DFT results

formula & space group & theory & remark & bulk elastic modulus [GPa] & measured \\
\hline
monoclinic Ca3Hf2ZrSb6 & Cm & PET-MAD-S 1.6 (machine-learned potential) & - & 57 & - \\
tetragonal TaPd & P4/mmm & BEEF-vdW & - & 198 & - \\
rhombohedral KLi2Cu3P2 & R-3m & PET-OMAD-S (machine-learned potential) & - & 42 & - \\
InNiSn & F-43m & r2SCAN & - & 96 & - \\
Ir2PtCu2Al3 & Cmm2 & PBEsol & - & 204 & - \\
tetragonal Cr2Ru5Ir & I4/mmm & PET-OMat-S (machine-learned potential) & not the ground state & 259 & - \\
rhombohedral CaPdH6 & R-3m & PBEsol & - & 44 & - \\
tetragonal SrAu2ZnSn & I-4m2 & PET-MAD-S 1.6 (machine-learned potential) & - & 70 & - \\
WC-type molybdenum monophosphide & - & PBEsol & - & 238 & bulk modulus 213 GPa (WC-type hexagonal, powder, 300 K, high-pressure synchrotron XRD) \\
tetragonal TaNbIn & I4mm & PBEsol & - & 151 & - \\
hexagonal Mg3Pt2ZnGa3 & P-62m & PBEsol & - & 94 & - \\
tetragonal NiAlCu2 & I-4m2 & PBEsol & - & 170 & - \\
Y2ScAlO6 & C2/m & SevenNet-0 (machine-learned potential) & - & 166 & - \\
hexagonal BaHfAu2Ga2 & P-6m2 & PET-OMat-S (machine-learned potential) & - & 72 & - \\
hexagonal WTaS2Se2 & P-6m2 & HSE06+D3(BJ) & - & 71 & - \\
tetragonal HfNi4 & I4/m & PBEsol & - & 200 & - \\